Simulation summary

Within WC, tetragonal Ag$_4$Al(110) surface in I4/m (t$_{film}$ = 13.5 Å) (remark: doubtful: it includes the strain energy of another functional's geometry) is found to have an E$_{surf}$ of 1.26 J m⁻².
monoclinic FeSbTe(001) surface in P2$_1$/c (t$_{film}$ = 5.9 Å) was studied in r²SCAN, where its maximum atom-resolved spin moment equals 2.613 μ_B.
Within HSE06, a Br-on-S substitution (next to 3 Cd and 1 Mg) in monoclinic CdMgSSe in Pm (1 in every 8 substituted) is found to have a calculated width of the largest electronic gap close to E$_F$ of 2.314 eV and a calculated occupied-unoccupied gap of 0.000 eV.
The (11-20) surface of GaBNP in P3m1 (9.5 Å film) was studied in HSE12s+SOC, where its IP equals 5.51 eV.
Within vdW-DF2, a neutral Si-on-Ir antisite in tetragonal IrLaPSi in P4/nmm (pure-element reservoirs, 32-atom supercell) (remark: doubtful: it includes the strain energy of another functional's geometry) is found to have a formation energy E$_f$ of 2.75 eV.
hexagonal Na$_2$Se$_4$TaV in P-6m2 was studied in MACE-MPA-0 (machine-learned potential) (remark: without LO-TO splitting), where its top zone-centre optical mode equals 259 cm^-1.
Within rSCAN, monoclinic C$_4$GeSi$_{14}$Sn in Pm is found to have a D(E) averaged from about 0.4 eV below to about 0.4 eV above E$_F$ of 0.060 states/eV per atom.
A neutral Ni-site vacancy in orthorhombic AlNiO$_4$Sc in Imma (pure-element reservoirs, 28-atom supercell) was studied in HSE06 (remark: not the ground state; doubtful: it includes the strain energy of another functional's geometry), where its formation energy E$_f$ equals 5.57 eV.
Within r²SCAN+SOC, tetragonal GeInMg$_2$Sr in I4mm is found to have a D(E) averaged from about 0.4 eV below to about 0.4 eV above E$_F$ of 0.253 states/eV per atom.
tetragonal AlBCo$_4$ in I422 was studied in PBEsol+DMFT, where its largest paramagnetic-state d-shell local moment at long times equals 0.550 μ_B, its largest equal-time local magnetic moment of any d shell equals 1.498 μ_B and its quasiparticle mass enhancement 1/Z equals 1.990.
orthorhombic GeTi$_3$ in Cmcm was studied in PBEsol (remark: without LO-TO splitting), where its top zone-centre optical mode equals 290 cm^-1.
As substituting for Te in AgGaSeTe in I212121 (1 in 8) was studied in r²SCAN, where its a-axis lattice constant equals 6.036 Å, its lattice parameter b equals 6.239 Å, its cell parameter along the c axis equals 11.58 Å, its avg. dopant–NN distance (4 neighbors) equals 2.485 Å and its change in cell volume per atom equals -1.585 %.
A Ru-on-vanadium substitution in scheelite-type O$_4$VY (1 in every 4 substituted) was studied in rMS-RPBEl, where its total spin magnetic moment of the cell equals 0.999 μ_B and its maximum atom-resolved spin moment equals 0.602 μ_B.
Within rVV10, SnReS4 (tin rhenium sulfide) in Cm is found to have a K$_0$ of 49 GPa.
trigonal C$_3$HfZr$_2$(10-10) surface in P-3m1 (t$_{film}$ = 11.4 Å) was studied in PBEsol, where its E$_{surf}$ equals 4.01 J m⁻².
Within r²SCAN, hexagonal CrMo$_2$N$_4$V in P-6m2 is found to have an a-axis lattice constant of 2.766 Å, a cell parameter along the c axis of 10.97 Å, a mass per unit volume of 8.019 g/cm^3, a mean nearest-neighbour (NN) spacing of 2.068 Å and a shortest interatomic distance of 2.021 Å.
trigonal HfN$_4$TiZr$_2$ in P3m1 was studied in PBEsol, where its stiffness matrix element C33 equals 567.5 GPa, its stiffness matrix element C44 equals 113.2 GPa, its Hill-averaged Poisson ratio equals 0.259, its polycrystalline longitudinal sound velocity equals 7.409 km s⁻¹, its S-wave velocity of the polycrystalline material equals 4.227 km s⁻¹ and its θ$_D$ from the mean sound velocity equals 627.0 K.
Within PBEsol, a (100) film of W3MoC4 (about 7 Å thick ({11-20} on the underlying hexagonal axes), with Cr for the outermost Mo) is found to have a D(E) averaged from about 0.2 eV below to about 0.2 eV above E$_F$ of 0.440 states/eV per atom.
A Pd-on-Pt substitution in rhombohedral CuIn$_4$Pt$_2$ in R-3m (1 in every 8 substituted) was studied in r²SCAN+SOC, where its energy of substitution equals 0.32 eV.
A neutral Ga-on-Se antisite (site 2 of 2) in monoclinic GaSe$_2$TeY$_4$ in P2/m (pure-element reservoirs, 32-atom supercell) was studied in HSE06 (remark: doubtful: it includes the strain energy of another functional's geometry), where its formation energy E$_f$ equals 2.74 eV.
monoclinic FeMn$_2$(001) surface in C2/c (t$_{film}$ = 7.8 Å) was studied in r²SCAN+rVV10 (remark: doubtful: it includes the strain energy of another functional's geometry), where its E$_{surf}$ equals 3.24 J m⁻².
Fe substituting for S in GaS in R-3m (1 in 26) was studied in r²SCAN+rVV10, where its total spin magnetic moment of the cell equals 2 μ_B and its maximum atom-resolved spin moment equals 2.603 μ_B.
A neutral H interstitial in Mg2FeGa3 in P63/mmc (36-atom cell, from the pure elements) was studied in r²SCAN, where its formation energy E$_f$ equals 0.30 eV.
A neutral Li interstitial defect in tetragonal ClOY in P4/nmm (24-atom supercell) was studied in r²SCAN, where its total spin magnetic moment of the cell equals 1 μ_B and its maximum atom-resolved spin moment equals 0.107 μ_B.
monoclinic AgCuLi$_2$O$_4$Sr$_2$ in C2 was studied in SevenNet-0 (machine-learned potential), where its ΔE$_f$ equals -1.65 eV/atom.
Within WC, a freestanding sheet of F$_2$I$_2$O$_6$Sn is found to have an IP of 7.39 eV.
rhombohedral HoKS$_2$ in R-3m was studied in PBEsol (remark: not the ground state), where its volume per atom equals 24.9 Å³ per atom. Measurements on it find a volume of 25.39 Å³/atom (303 K, diffraction).
The (10-10) surface of YbNiAl in P-62m (17.1 Å film) was studied in HSEsol, where its work function equals 2.78 eV.
orthorhombic BaGe$_3$Sr(001) surface in Cmcm (t$_{film}$ = 4.2 Å) was studied in r²SCAN+SOC, where its D(E) averaged from about 0.2 eV below to about 0.2 eV above E$_F$ equals 0.574 states/eV per atom.
Within BEEF-vdW, monoclinic C$_2$N$_6$Nb$_3$Ti$_5$ in Pm is found to have a D(E) averaged from about 0.4 eV below to about 0.4 eV above E$_F$ of 0.412 states/eV per atom.
A Ga-on-Sn substitution in tetragonal AuPdSn$_4$ in P4/mmm (1 in every 16 substituted) was studied in r²SCAN, where its D(E) averaged from about 0.4 eV below to about 0.4 eV above E$_F$ equals 0.385 states/eV per atom.
W2MoVTe8 in Imm2 was studied in r²SCAN+rVV10, where its D(E) averaged from about 0.4 eV below to about 0.4 eV above E$_F$ equals 0.335 states/eV per atom, its spin polarization near the Fermi level equals -12.50 % and its maximum atom-resolved spin moment equals 1.245 μ_B.